DFT results

compound & space group & case & functional & remark & result & observed \\
\hline
ZrNb$_4$Mn$_5$ & P4/mmm, tetragonal & (1 1 0) surface plane, 8.6 Å film & HSE06 & - & calculated band gap E$_g$ 0.0 eV & - \\
Ta$_2$PtAl$_3$ & P6$_3$/mmc, hexagonal & - & EAM (force field) & doubtful: it relaxed to a cell whose proportions differ from the given one's by over 8% & G$_H$ 27.70 GPa; aggregate Young's modulus Y (VRH) 77.74 GPa; second-order elastic constant C$_{11}$ 174.1 GPa; second-order elastic constant C$_{12}$ 113.5 GPa; second-order elastic constant C$_{13}$ 110.5 GPa; second-order elastic constant C$_{33}$ 190.6 GPa & - \\
Mn$_4$N$_3$ & I4/mmm, tetragonal & Sn$_\text{Mn}$ (5-fold site), 1 in 20 & r2SCAN & - & cell parameter a 4.220 Å; c lattice constant 8.147 Å; ⟨d⟩ from the doped site to its 5 NNs 2.214 Å; relative change in volume per atom 2.656 % & - \\
ZrMo2O8 & Pmn21 & - & PBEsol & - & calculated band gap E$_g$ 3.1 eV & - \\
WAl$_5$ & P6$_3$22, hexagonal & Sb$_\text{W}$, 1 in 8 & LDA & doubtful: it includes the strain energy of another functional's geometry & energy of substitution 3.7 eV & - \\
AgZn$_4$ & Immm, orthorhombic & (0 0 1) surface plane, 13.6 Å film & r2SCAN & - & average nearest-neighbour interatomic distance 2.657 Å; geometric slab thickness excluding atomic radii 12.36 Å; minimum nearest-neighbour distance 2.594 Å & - \\
YMnPdSi2 & I-4m2 & - & PBEsol & - & D(E) averaged from about 0.2 eV below to about 0.2 eV above E$_F$ 0.639 states/eV per atom; G$_H$ 85.36 GPa; aggregate Young's modulus Y (VRH) 215.6 GPa; second-order elastic constant C$_{11}$ 246.3 GPa; second-order elastic constant C$_{12}$ 106.5 GPa; second-order elastic constant C$_{13}$ 103.2 GPa & - \\
MgSnS$_2$ & Pmmm, orthorhombic & neutral V$_\text{S}$ (next to 6 Mg), 24-atom cell, from the pure elements & r2SCAN & - & formation energy E$_f$ 4.2 eV & - \\
PbTi$_3$O$_7$ & P2$_1$/m, monoclinic & In$_\text{Pb}$, 1 in 4 & r2SCAN & - & largest local magnetic moment (spin contribution) 0.145 μB & - \\
W$_3$SnS$_4$Se$_4$ & Pm, monoclinic & neutral Sn$_\text{W}$ (next to 1 S and 5 Se), 24-atom cell, from the pure elements & OFR2 & doubtful: it includes the strain energy of another functional's geometry & formation energy E$_f$ 3.7 eV & - \\
Zr$_3$RuO & Cmcm, orthorhombic & (1 1 0) surface plane, 9.4 Å film & HSE06 & - & vacuum work function 3.3 eV & - \\
rock salt lanthanum monoantimonide & - & - & v2-sregTM & - & D(E) averaged from about 0.4 eV below to about 0.4 eV above E$_F$ 0.156 states/eV per atom & - \\
pyrite-type magnesium dioxide & - & Hf$_\text{Mg}$, 1 in 8 & HSE06 & - & calculated largest energy gap near the Fermi level 4.169 eV; calculated ε(lowest unoccupied) − ε(highest occupied) 4.169 eV & MgO2 (Pa-3): optical gap = 4.41 eV (nanostructure, UV-Vis absorption) \\
NbWMo$_2$ & F$\bar{4}$3m, cubic & (1 1 0) surface plane, 6.7 Å film & HISS & - & D(E) averaged from about 0.2 eV below to about 0.2 eV above E$_F$ 0.812 states/eV per atom & - \\
La6BiSb3Te2 & P-1 & K substituting for La (next to 1 Bi, 3 Sb and 2 Te), 1 in 18 & r2SCAN & - & energy of substitution 1.5 eV & - \\
Ti$_7$Ni$_3$ & P6$_3$mc, hexagonal & - & r2SCAN+rVV10 & - & enthalpy of formation -0.2 eV per atom & - \\